First-principles data

orthorhombic Ba2Cd2In [Immm] was studied in r2SCAN+SOC, where its formation energy from the elements equals -0.42 eV atom⁻¹.
Within r2SCAN+rVV10, cubic PdV [Pm-3m] is found to have a formation energy from the elements of -0.07 eV atom⁻¹.
cubic LaYAgZn [F-43m] was studied in PBEsol+SOC, where its formation energy from the elements equals -0.27 eV atom⁻¹.
tetragonal MnNiCu [I4mm] was studied in PBEsol, where its formation energy from the elements equals 0.07 eV atom⁻¹.
In the lab, CaCl2 (Pnnm) shows a formation enthalpy of -795.4 kJ/mol (quoted from a thermochemical compilation). Within PET-OMAD-S (machine-learned potential), tetragonal CaCl2 [P42/mnm] is found to have a formation energy from the elements of -2.45 eV atom⁻¹.
monoclinic ordered In0.5Ga0.5S0.5Te0.25Se0.25 [Pm] was studied in r2SCAN (remark: doubtful: it relaxed to a cell whose proportions differ from the given one's by over 8%), where its formation energy from the elements equals -0.58 eV atom⁻¹.
Within HSE06, cubic ZrPdAgSn [F-43m] is found to have a formation energy from the elements of -0.51 eV atom⁻¹.
Within r2SCAN, tetragonal Ga6AlSb7 [I-4m2] is found to have a formation energy from the elements of -0.24 eV atom⁻¹.
rhombohedral ordered Cd0.8Zn0.2S [R3m] was studied in r2SCAN, where its formation energy from the elements equals -0.84 eV atom⁻¹.
ScTaO4 [I41md] was studied in SevenNet-0 (machine-learned potential), where its formation energy from the elements equals -3.22 eV atom⁻¹.
CsRbSn2Br6 [R32] was studied in r2SCAN, where its formation energy from the elements equals -1.44 eV atom⁻¹.
Within r2SCAN, ZrNiAl-type LaPdSn is found to have a formation energy from the elements of -0.99 eV atom⁻¹.
GaAl3B2P6 [P3m1] was studied in PBEsol, where its formation energy from the elements equals -0.28 eV atom⁻¹.
Within HSE06, Ti3VCN3 [Pmm2] (remark: doubtful: it includes the strain energy of another functional's geometry) is found to have a formation energy from the elements of -1.48 eV atom⁻¹.
Within r2SCAN, monoclinic YIn4GaN6 [C2/m] is found to have a formation energy from the elements of -0.26 eV atom⁻¹.
tetragonal SrGe2Bi [P4/mmm] was studied in HSE06, where its formation energy from the elements equals -0.14 eV atom⁻¹.
Within vdW-DF, trigonal ordered AlTlS0.5Se1.5 [P3m1] (remark: doubtful: it includes the strain energy of another functional's geometry) is found to have a formation energy from the elements of -0.78 eV atom⁻¹.
rhombohedral CdSb2PbO6 [R3] was studied in BLYP, where its formation energy from the elements equals -1.07 eV atom⁻¹.
tetragonal ordered AuGa0.25Al0.75 [P4/mmm] was studied in PBEsol, where its formation energy from the elements equals -0.23 eV atom⁻¹.
Within BLYP, rhombohedral CaSc2HfO6 [R-3] is found to have a formation energy from the elements of -3.66 eV atom⁻¹.
Within PET-OMat-S (machine-learned potential), orthorhombic Nb3Mo3AgAl [Pmm2] is found to have a formation energy from the elements of 0.06 eV atom⁻¹.
Within HSE06+D3(BJ), trigonal IrTeBr [P3m1] is found to have a formation energy from the elements of -0.45 eV atom⁻¹.
Within OFR2, orthorhombic Y2AsSe [Pmmn] (remark: doubtful: it includes the strain energy of another functional's geometry) is found to have a formation energy from the elements of -1.88 eV atom⁻¹.
orthorhombic SrYAgS3 [Cmcm] was studied in PBEsol, where its formation energy from the elements equals -1.68 eV atom⁻¹.
Cu2OSe [Cc] was studied in PBEsol, where its formation energy from the elements equals -0.26 eV atom⁻¹.
Pb3SeTe2 [P-3m1] was studied in LDA, where its formation energy from the elements equals -0.41 eV atom⁻¹.
C3Si7 [Imm2] was studied in HSE06, where its formation energy from the elements equals 0.51 eV atom⁻¹.
Within LDA, Sc2SeTe [R-3m] is found to have a formation energy from the elements of -1.54 eV atom⁻¹.
monoclinic Ga4SiO8 [C2/m] was studied in r2SCAN, where its formation energy from the elements equals -2.24 eV atom⁻¹.
tetragonal LuMnNO [P4/mmm] was studied in LDA (remark: not the ground state; doubtful: it includes the strain energy of another functional's geometry), where its formation energy from the elements equals -1.73 eV atom⁻¹.
Within WC, YScPt4Zn6 [Immm] (remark: doubtful: it includes the strain energy of another functional's geometry) is found to have a formation energy from the elements of -0.77 eV atom⁻¹.
Within PET-OMat-S (machine-learned potential), orthorhombic LiHSe [Amm2] (remark: doubtful: it includes the strain energy of another functional's geometry) is found to have a formation energy from the elements of -0.56 eV atom⁻¹.